We ran DFT-HSE06 on InVSe2 [No. 187] and found that its mean density of states in a window of roughly ±0.2 eV centred on E_F is 0.412 states/eV per atom and its mean Fermi velocity ⟨v_F⟩ is 4.706 10⁵ m/s.
We ran MACE-MPA-0 (machine-learned potential) on Fe2Co2Ge [R-3m] (remark: without LO-TO splitting) and found that its maximum zone-center phonon frequency (no LO-TO splitting) is 244 1/cm.
When V2Mo3Cr4 [P-3m1] is calculated with r²SCAN+rVV10, the formation enthalpy is 0.1 eV atom⁻¹.
When the (010) surface of SrCuBiSe3 [P21/m] (8.2 Å film) is calculated with DFT-PBEsol, the IP is 4.7 eV.
When wurtzite CdTe is calculated with AM05, the calculated maximum gap around the Fermi energy is 0.662 eV and the calculated electronic gap between occupied and empty levels is 0.662 eV. Measurements on CdTe (P63mc) find a band gap of 1.47 eV (film, UV-Vis absorption).
When VMo [No. 129] is calculated with MACE-MPA-0 (machine-learned potential) (remark: without LO-TO splitting), the maximum zone-center phonon frequency (no LO-TO splitting) is 309 1/cm.
When Mn6Cu5AuGa6 [No. 189] (middle impurity pair) is calculated with DFT-PBEsol, the mean density of states in a window of roughly ±0.4 eV centred on E_F is 0.580 states/eV per atom, the spin polarisation near the Fermi level is -31.95 %, the total magnetization of the cell is 35.42 μ_B, the maximum site-projected spin moment is 3.065 μ_B and the pair binding energy (negative = bound) is 0.040 eV.
We ran DFT-PBEsol on Hf2ZrN(100) surface [No. 52] (slab thickness = 11.1 Å) and found that its electron work function is 3.3 eV.
We ran optPBE-vdW on HfNi2Si2 [I4/mmm] and found that its mean density of states in a window of roughly ±0.4 eV centred on E_F is 0.570 states/eV per atom.
When a neutral vacancy on the P sublattice (site 6 of 6) in Ga7P6Sb [No. 160] (42-atom cell, chemical potentials of the pure elements) is calculated with DFT-HSE06 (remark: doubtful: it includes the strain energy of another functional's geometry), the defect formation enthalpy ΔH_f is 3.8 eV.
We ran DFT-HSE06 on the (311) surface of PtIn2 [Fm-3m] (9.6 Å film) and found that its calculated electronic band gap is 0.0 eV.
We ran BEEF-vdW on Ta3MoW4B4 [No. 38] (remark: doubtful: it includes the strain energy of another functional's geometry) and found that its mixing energy relative to TaWB and MoWB in the P4/mbm structure is -5.949 meV per atom.
We ran PBEsol+D3 on Cl at the F position in K3SeO4F [No. 140] (site fraction 1/4) and found that its substitution energy is 1.7 eV.
We ran r²SCAN+D3(BJ) on a 2D slab of HfZrTi2S8 [No. 12] (2-layer slab) and found that its EA is 5.7 eV.
When Ta4Cr3 [No. 65] is calculated with PBEsol+DMFT, the largest persistent d-electron local moment in the paramagnet is 0.207 μ_B and the maximum instantaneous local moment of a d shell is 1.987 μ_B.
We ran DFT (LDA) on CoPt3Ni4 [No. 123] and found that its mean density of states in a window of roughly ±0.4 eV centred on E_F is 1.534 states/eV per atom, its spin polarisation near the Fermi level is -34.66 % and its maximum site-projected spin moment is 1.738 μ_B.